Computed values

| Compound | Space group | System | Functional | Remark | Result | experiment |
|---|---|---|---|---|---|---|
| CrPd3Au2 | P2/m | Pt substituting for Pd (next to 6 Au, 2 Cr and 4 Pd), 1 in 12 | DFT (PBEsol) | - | a-axis lattice constant 3.959 Å; b-axis length 3.865 Å; unit cell dimension c 6.267 Å; mean dopant–neighbour distance over the 12 closest atoms 2.792 Å; volumetric strain based on volume per atom 0.075 % | - |
| Ti3Ga5 intermetallic | Pmmm, No. 47 | neutral Ga-on-Ti antisite (next to 10 Ga and 2 Ti), 32-atom cell, Ga-rich | r2SCAN+SOC | doubtful: it includes the strain energy of another functional's geometry | E_f 0.92 eV | - |
| Nb3In intermetallic | Pm-3n, No. 223 | Re substitutional on In, 1 in 8 | r2SCAN+SOC | - | density of electronic states g(E) within roughly 0.4 eV on either side of the Fermi level 1.101 states/eV per atom | - |
| W2S2SeTe | Cm, No. 8 | 2D sheet, 2 layers | r2SCAN+D3(BJ) | doubtful | CBM depth below vacuum 5.14 eV | - |
| HfTiS4 (hafnium titanium sulfide) | P21, No. 4 | (001) facet, 12.2 Å film | DFT (PBEsol) | - | specific surface energy 1.08 J/m2 | - |
| CsVMo2O8 (cesium vanadium molybdenum oxide) | P-3m1, No. 164 | - | DFT (r2SCAN) | - | volume 18.8 A^3/atom | volume 18.45 Å³/atom (diffraction) |
| Ra2PbTeO6 | Fm-3m | - | DFT (PBEsol) | - | electron band mass 0.35 mₑ | - |
| Ta2Mn | I4/mmm | neutral Mn vacancy, 27-atom cell | DFT (r2SCAN) | - | density of electronic states g(E) within roughly 0.4 eV on either side of the Fermi level 0.457 states/eV per atom | - |
| TaNi | P4/nmm | (001) surface, 17.3 Å film | DFT (PBEsol) | - | E_vac − EF 4.61 eV | - |
| K3Cu3P2 (potassium copper phosphide) | R-3m, No. 166 | neutral Cu-on-P antisite, 32-atom cell, from the pure elements | DFT (PBEsol) | - | E_f 3.47 eV | - |
| ZrPtSi2 (zirconium platinum silicide) | Cmcm, No. 63 | - | DFT (r2SCAN) | - | volume 16.4 A^3/atom | - |
| Ca2Pt3CuAl4 intermetallic | C222, No. 21 | Ga substitutional on Al (site 1 of 3), 1 in 12 | hybrid DFT (HSE06) | - | substitution energy E_sub 0.35 eV | - |
| CdZn2HgSTe3 | Amm2, No. 38 | - | DFT-LDA | - | volume 28.1 A^3/atom | - |
| TlCl (thallium chloride) | Fm-3m, No. 225 | (001) facet, 19.0 Å film | TASK | - | theoretical direct gap Eg,dir 4.859 eV | bulk TlCl (Pm-3m): smallest direct gap 3.42 eV |
| MgAg2SiTe3S | Cm, No. 8 | - | mTASK | - | electron band mass 0.28 mₑ | - |
| NaBa4CuC2O10 | I-42m, No. 121 | neutral vacancy on the Ba sublattice, 36-atom cell | hybrid DFT (HSE06) | - | theoretical largest gap near EF 2.298 eV; theoretical E_LUMO − E_HOMO 2.298 eV; total spin moment ms of the cell 2 μB; highest spin moment of any atom 0.514 μB | - |